Crystal & Space group & System & measured & Theory & Remark & Result \\
\hline
TiGe2O6 & C2, no. 5 & - & - & PBEsol & doubtful & harmonic mean of the directional hole effective masses 3.946 m_e \\
2H-WSSe & P63mc, no. 186 & - & - & LDA (VWN) & - & harmonic mean of the directional hole effective masses 0.715 m_e \\
MgZnGeO4 & Imma & - & - & RPBE & doubtful & harmonic mean of the directional hole effective masses 2.646 m_e \\
Zn2GaIn3O8 & R-3m & - & - & PBE & doubtful & harmonic mean of the directional hole effective masses 1.498 m_e \\
rubidium aluminate & Pna21, no. 33 & - & - & r²SCAN & - & harmonic mean of the directional hole effective masses 1.957 m_e \\
Zr3SiGe2N8 & C2 & - & - & GLLB-SC & - & harmonic mean of the directional hole effective masses 1.038 m_e \\
Bi2SbAsS4I4 & Pm, no. 6 & - & - & PBE+D3 & doubtful & harmonic mean of the directional hole effective masses 0.855 m_e \\
rhombohedral bismuth telluride & R-3m, no. 166 & - & hole mass = 0.2 m_e (300 K) & r2SCAN+rVV10 & - & harmonic mean of the directional hole effective masses 0.159 m_e \\
ordered Ba0.5Sr0.5ZrO3 & Cmcm, no. 63 & - & - & r²SCAN & doubtful & harmonic mean of the directional hole effective masses 2.076 m_e \\
Y2LaScSi4O14 & C2, no. 5 & - & - & RPBE & doubtful & harmonic mean of the directional hole effective masses 2.660 m_e \\
ordered Na2Mo0.5W0.5O4 & F-43m, no. 216 & - & - & PBEsol & - & harmonic mean of the directional hole effective masses 5.051 m_e; G_VRH 30.21 GPa; E_Hill 76.70 GPa; highest Gamma-point phonon wavenumber of the calculated cell 923.7 1/cm; mixing energy relative to Na2WO4 and Na2MoO4 in the Fd-3m structure -0.093 meV per atom; Hill-averaged Poisson ratio 0.269 \\
In2PBr & Pmn21, no. 31 & - & - & PBEsol+D3 & doubtful: the gap is so narrow that the bands may be inverted & harmonic mean of the directional hole effective masses 0.540 m_e \\
ordered BiSeI0.25Br0.75 & Pm, no. 6 & - & - & PBEsol & - & harmonic mean of the directional hole effective masses 0.723 m_e \\
InBr & Cmcm & sheet, 3 layers & - & rev-vdW-DF2 & - & harmonic mean of the directional hole effective masses 0.240 m_e \\
Na4Ta2NbBiO12 & I4/mmm, no. 139 & - & - & PBE & doubtful & harmonic mean of the directional hole effective masses 1.856 m_e \\
Rb2SnBr2I4 & Imm2 & - & - & PBE & doubtful & harmonic mean of the directional hole effective masses 0.880 m_e \\
Zn6Te3S2Se & P-4m2, no. 115 & - & - & LDA & - & harmonic mean of the directional hole effective masses 0.209 m_e; mixing energy relative to Zn6S5Se and Zn6Te5Se in the P-4m2 structure 45.89 meV per atom \\
ordered WS1.5Te0.5 & Pmc21, no. 26 & two-dimensional crystal, 2-layer & - & r2SCAN+D3(BJ) & - & harmonic mean of the directional hole effective masses 1.682 m_e \\
ordered CdTe0.75S0.25 & P-43m, no. 215 & - & - & PBEsol+D3(BJ) & - & harmonic mean of the directional hole effective masses 0.166 m_e; G_VRH 11.08 GPa; E_Hill 30.87 GPa; mixing energy relative to CdTe and CdS in the F-43m structure 22.96 meV per atom; Hill-averaged Poisson ratio 0.393; longitudinal sound speed in the polycrystalline material 3.297 km s⁻¹ \\
ordered AlTe0.25S0.25Se0.5 & P3m1, no. 156 & - & - & LDA & - & harmonic mean of the directional hole effective masses 0.307 m_e; G_VRH 18.56 GPa; E_Hill 46.52 GPa; highest Gamma-point phonon wavenumber of the calculated cell 461.0 1/cm; mixing energy relative to Al2TeSe and Al2SSe in the P-6m2 structure 23.29 meV per atom \\
Sb4Se3S3 & Pmn21 & - & - & r²SCAN & - & harmonic mean of the directional hole effective masses 1.489 m_e \\
3R-MoS2 & R3m & - & MoS2 (2H, P63/mmc): hole mass = 0.8 m_e (in the basal plane, 20 K, ARPES) & r2SCAN+D3(BJ) & - & harmonic mean of the directional hole effective masses 0.707 m_e \\
Li2Zn2AsP & P-4m2 & - & - & PBE & - & harmonic mean of the directional hole effective masses 0.166 m_e; highest Gamma-point phonon wavenumber of the calculated cell 377.0 1/cm; mixing energy relative to LiZnP and LiZnAs in the F-43m structure 5.282 meV per atom \\
ordered InTe0.5Se0.5 & R3m, no. 160 & - & - & r2SCAN+D3(BJ) & - & harmonic mean of the directional hole effective masses 0.193 m_e \\